Simulation summary

A sheet of TiSnSe$_{4}$ in P2/m, monoclinic (2 layers) was studied in DFT-PBEsol, where its density of states within about 0.2 eV of the Fermi level equals 0.224 states/eV per atom. Within DFT-PBEsol, the (11-20) CuNiSeTe surface in R3m, rhombohedral (7.3 Å film) is found to have a mean distance to the nearest neighbour of 2.366 Å, a distance between the film's outermost nuclei of 6.911 Å and a shortest distance between two atoms of 2.265 Å. Within DFT (LDA), Vac$_{\mathrm{Ti}}$[0] in Ti$_{2}$SiGe in C2/m, monoclinic (28-atom cell) is found to have a density of states within about 0.4 eV of the Fermi level of 0.691 states/eV per atom. Within DFT (LDA), Sr$_{\mathrm{K}}$ (10-fold site) in K$_{4}$CdAs$_{2}$ in R-3m, rhombohedral (1 in 16) (remark: doubtful: it includes the strain energy of another functional's geometry) is found to have a substitution energy of -0.35 eV. Within DFT (r2SCAN), Cd3Hg3Be2Zn4S12 in Cm is found to have a mean distance from Zn to its 4 nearest neighbours of 2.392 Å and a mean distance from Be to its 4 nearest neighbours of 2.189 Å. Within DFT-PBEsol, the (10-10) manganese bismuthide surface in P6$_{3}$/mmc, hexagonal (7.5 Å film) is found to have a calculated band gap of 0.00 eV. In the lab, bulk MnBi (low-temperature phase, NiAs type, P63/mmc) shows a band gap of 0 eV (metallic, no gap). Ga5BiAl2O12 in R3 was studied in DFT (r2SCAN) (remark: doubtful: it includes the strain energy of another functional's geometry), where its energy of mixing from Bi3AlO6 and Ga3AlO6 in the R3 structure equals 66.69 meV/atom. Within PET-OMAD-S (machine-learned potential), Au5CuSn6 in R-3 is found to have an elastic constant C44 of 26.94 GPa, a Poisson's ratio (Hill average) of 0.365, a longitudinal speed of sound in a polycrystal of 3.250 km/s, a transverse speed of sound in a polycrystal of 1.498 km/s and an elastic Debye temperature of 179.8 K. A sheet of Bi$_{3}$SbTe$_{3}$Se$_{3}$ was studied in DFT-PBE (remark: doubtful: it includes the strain energy of another functional's geometry), where its formation energy equals -0.25 eV/atom. Within DFT-PBE, a neutral Ge vacancy (next to 5 Ge, 4 Mo and 1 W) in WMo3Ge4Si4 in P4mm (24-atom cell, from the pure elements) is found to have a formation energy of 1.56 eV. the (110) half-Heusler NbRuSb surface (4.4 Å film) was studied in revPBE, where its work function equals 3.79 eV. Within MACE-MPA-0 (machine-learned potential), In2Ga2PAs2Sb in Pm is found to have a bulk modulus of 53 GPa. Within DFT-PBEsol, the (100) VCoSi surface in Pnma, orthorhombic (6.0 Å film) (remark: doubtful) is found to have a density of states within about 0.2 eV of the Fermi level of 0.827 states/eV per atom. Within DFT (r2SCAN), the (110) TiVGe$_{4}$ surface in F222, orthorhombic (4.2 Å film) is found to have a calculated band gap of 0.00 eV. the (110) L10 PdAu surface in P4/mmm, tetragonal (12.0 Å film) was studied in DFT-PBEsol, where its mean distance to the nearest neighbour equals 2.798 Å, its distance between the film's outermost nuclei equals 10.02 Å and its shortest distance between two atoms equals 2.780 Å. Sn$_{\mathrm{Si}}$ in SiMoN$_{2}$ in P3m1, trigonal (25% Sn) was studied in DFT-PBE, where its lattice constant a equals 2.989 Å, its lattice constant c equals 5.844 Å, its mean distance from the doped site to its 4 nearest neighbours equals 2.027 Å and its change in volume per atom equals 6.944 %. Ni$_{2}$GeSi in Pmc2$_{1}$, orthorhombic was studied in DFT-PBE, where its formation energy equals -0.37 eV/atom. Within PBE0@PBE, the (11-20) wurtzite aluminum monophosphide surface (9.7 Å film) is found to have an ionization potential of 6.62 eV. the (001) ZrSi2-type hafnium disilicide surface (9.1 Å film) was studied in DFT-PBE, where its mean distance to the nearest neighbour equals 2.535 Å, its distance between the film's outermost nuclei equals 7.593 Å and its shortest distance between two atoms equals 2.376 Å. Within DFT-PBEsol, H$_{\mathrm{i}}$[0] in Ga$_{2}$AlN$_{3}$ in P6$_{3}$mc, hexagonal (48-atom cell, from the pure elements) is found to have a formation energy of 2.96 eV. Within DFT-PBE, Cs$_{2}$Pb$_{2}$Cl$_{3}$IBr$_{2}$ in Pmm2, orthorhombic is found to have a hole mass (harmonic mean over directions) of 0.203 m_e. titanium monosulphide in P-6m2, hexagonal was studied in DFT-PBE, where its volume equals 14.9 Å³/atom. When TiS (R-3m) is measured, the volume is 14.86 Å³/atom (diffraction). Within DFT (r2SCAN), AgCoGaO$_{3}$ in Pmn2$_{1}$, orthorhombic is found to have a density of states within about 0.4 eV of the Fermi level of 0.167 states/eV per atom, a spin polarisation near the Fermi level of -83.56 % and a largest spin moment on one atom of 2.475 μB. Lu2LaYB16 in Pm was studied in DFT-PBE, where its calculated band gap equals 0.00 eV.